{"compound": "half-Heusler NbFeSb", "method": "optB86b-vdW", "Nb spin magnetic moment m_s [μ_B]": 0.00, "Fe spin magnetic moment m_s [μ_B]": 0.00}
{"compound": "FeOCl", "space_group": "Pmmn", "method": "rev-vdW-DF2", "Fe spin magnetic moment m_s [μ_B]": 3.35}
{"compound": "NiAs-type PtSn", "method": "LAK", "unit cell dimension a [angstrom]": 4.210, "c-axis length [angstrom]": 5.565, "lab value": "a = 4.111, c = 5.439 Å (NiAs type (B8), X-ray diffraction)"}
{"compound": "GdN", "space_group": "Fm-3m", "method": "DFT (PBEsol)", "formation energy per atom [eV per atom]": -1.71, "lab value": "formation enthalpy = -331 kJ/mol, or -1.72 eV/atom (rock salt)"}
{"compound": "CsCl-type LaAg", "method": "BEEF-vdW", "formation energy per atom [eV per atom]": -0.27}
{"compound": "CdI2-type GeI₂", "space_group": "No. 164", "system": "on the r2SCAN+rVV10 structure", "method": "QSGW with the vertex", "computed VBM–CBM gap [eV]": 2.84, "lab value": "band gap = 2.59 eV (optical measurement)"}
{"compound": "almandine (Fe₃Al₂Si₃O₁₂)", "method": "HSE06 hybrid DFT", "formation energy per atom [eV per atom]": -2.57, "lab value": "formation enthalpy = -5261.3 kJ/mol (almandine, 298 K)"}
{"compound": "FeB-type MnB", "space_group": "No. 62", "method": "r2SCAN+rVV10", "unit cell dimension a [angstrom]": 5.470, "b-axis lattice constant [angstrom]": 2.953, "c-axis length [angstrom]": 4.099, "lab value": "a = 5.563, b = 2.977, c = 4.147 Å (300 K, diffraction, on the paper's own axes)"}
{"compound": "ferroelectric NaNO₂", "method": "DFT-LDA", "remark": "the highest of several in any direction", "zone-center LO phonon frequency [cm⁻¹]": 1405}
{"compound": "gadolinium rhodium silicide (GdRh₂Si₂)", "space_group": "No. 139", "method": "DFT-LDA", "longitudinal velocity of sound [km/s]": 5.91, "v_T [km/s]": 3.38, "Debye temperature [K]": 444}
{"compound": "EuCdGeS₄", "space_group": "No. 40", "method": "r2SCAN meta-GGA", "unit cell dimension a [angstrom]": 10.234, "b-axis lattice constant [angstrom]": 10.154}
{"compound": "bismuth manganese oxide (BiMnO₃)", "space_group": "No. 15", "method": "r2SCAN+D4", "magnetic moment [μB per atom]": 0.80, "lab value": "saturation moment per atom = 0.72 μB (monoclinic perovskite)"}
{"compound": "cubic SiP₂", "method": "r2SCAN meta-GGA", "volume [Å^3/atom]": 15.6, "lab value": "volume = 15.36 Å³/atom (diffraction)"}
{"compound": "HT-LiCoO₂", "method": "DFT (PBE)", "volume [Å^3/atom]": 8.2, "lab value": "volume = 8.06 Å³/atom (diffraction)"}
{"compound": "α-MgH₂", "method": "r2SCAN meta-GGA", "volume [Å^3/atom]": 10.0, "lab value": "volume = 10.27 Å³/atom (diffraction)"}
{"compound": "bcc Cs", "method": "r2SCAN+rVV10", "volume [Å^3/atom]": 117.1, "lab value": "volume = 110.45 Å³/atom (5 K, diffraction)"}
{"compound": "Rb₂TeI₆", "space_group": "No. 225", "system": "on the r2SCAN+rVV10 structure", "method": "CAM-B3LYP", "computed VBM–CBM gap [eV]": 3.80, "lab value": "Rb2TeI6 (P4/mnc): optical gap = 1.43 eV (optical)"}
{"compound": "orthorhombic CaBr₂", "method": "r2SCAN+rVV10", "formation energy per atom [eV per atom]": -2.29, "lab value": "formation enthalpy = -682.8 kJ/mol"}
{"compound": "tetragonal spinel Mn₃O₄", "method": "RPBE", "unit cell dimension a [angstrom]": 5.799, "c-axis length [angstrom]": 9.844, "lab value": "a = 5.76, c = 9.41 Å (hausmannite)"}
{"compound": "α-B₆O", "method": "r2SCAN meta-GGA", "formation energy per atom [eV per atom]": -0.75}
{"compound": "VCl3", "space_group": "R-3", "method": "HSE06+D3", "computed VBM–CBM gap [eV]": 2.48, "lab value": "VCl3 (R-3): band gap = 2.08 eV (film, 1 layer, 4.3 K, scanning tunnelling spectroscopy)"}
{"compound": "CdI2-type SnSe₂", "method": "PET-MAD (a learned potential that was trained on r2SCAN), at its own relaxed structure and not DFT's", "volume [Å^3/atom]": 27.1, "lab value": "volume = 25.74 Å³/atom (diffraction)"}
{"compound": "tellurantimony (Sb₂Te₃)", "method": "vdW-DF-cx", "elastic constant C33 [GPa]": 48.5, "elastic constant C44 [GPa]": 34.1, "elastic constant C66 [GPa]": 30.1}
{"compound": "Pb4FeSb6S14", "space_group": "P21/c", "method": "AM05", "volume [Å^3/atom]": 23.1, "lab value": "volume = 24.27 Å³/atom (296 K, diffraction)"}
{"compound": "Mn₃Al₂Si₃O₁₂ garnet", "method": "r2SCAN0", "remark": "in its own antiferromagnetic order", "magnetic moment [μB per atom]": 0.00}
{"compound": "Li₂SO₄·H₂O", "space_group": "No. 4", "method": "r2SCAN meta-GGA", "unit cell dimension a [angstrom]": 5.457, "b-axis lattice constant [angstrom]": 4.822, "c-axis length [angstrom]": 8.134, "angle β between lattice vectors a and c [°]": 107.04, "lab value": "a = 5.455, b = 4.869, c = 8.176 Å (diffraction, on the paper's own axes)"}
{"compound": "trirutile CoSb₂O₆", "method": "r2SCANh", "computed VBM–CBM gap [eV]": 1.42, "lab value": "optical gap = 1.82 eV (powder, UV-visible spectroscopy)"}
{"compound": "plattnerite (PbO₂)", "method": "optB86b-vdW", "unit cell dimension a [angstrom]": 5.026, "c-axis length [angstrom]": 3.445, "lab value": "a = 4.941, c = 3.374 Å (plattnerite)"}
{"compound": "α-ThC2", "space_group": "C2/c", "method": "PET-MAD (a learned potential that was trained on r2SCAN), at its own relaxed structure and not DFT's", "volume [Å^3/atom]": 15.2, "lab value": "volume = 14.69 Å³/atom (diffraction)"}
{"compound": "dreyerite (BiVO₄)", "method": "RPBE", "effective isotropic shear modulus μ [GPa]": 33.1, "polycrystalline Young's modulus E [GPa]": 89.0, "ν (polycrystalline)": 0.344, "elastic constant C11 [GPa]": 142, "elastic constant C12 [GPa]": 39.0, "elastic constant C13 [GPa]": 75.3}
{"compound": "zincblende CdSe", "space_group": "No. 216", "method": "HSE06+D3", "volume [Å^3/atom]": 27.7, "lab value": "CdSe (P63mc): volume = 28.05 Å³/atom (diffraction)"}
{"compound": "zircon-type LuPO₄", "space_group": "No. 141", "system": "on the r2SCAN structure", "method": "AFQMC", "remark": "in a supercell of 12 atoms, carried to the infinite crystal by the RPA", "volume [Å^3/atom]": 11.6, "lab value": "volume = 11.45 Å³/atom (diffraction)"}